ordered Mg0.5Zn0.5In in P4/mmm, #123 by r2SCAN+rVV10 -> shear elastic modulus 14 GPa, Young's modulus (Y) 39 GPa
Ir3OsP3Se2Te3 in R3, #146 by r2SCAN+rVV10 -> shear elastic modulus 110 GPa, Young's modulus (Y) 272 GPa
BaCo2MnO6 (barium cobalt manganese oxide) in R-3, #148 by r2SCAN+U -> shear elastic modulus 55 GPa, Young's modulus (Y) 142 GPa
alpha-Fe2O4Si by r2SCAN+U -> shear elastic modulus 46 GPa, Young's modulus (Y) 124 GPa; vs measured: shear modulus 50.9 GPa (olivine, single crystal, 298 K, Hill average of single-crystal constants, resonance), Young's modulus 141 GPa (296 K, from the bulk modulus and Poisson's ratio measured by Chung)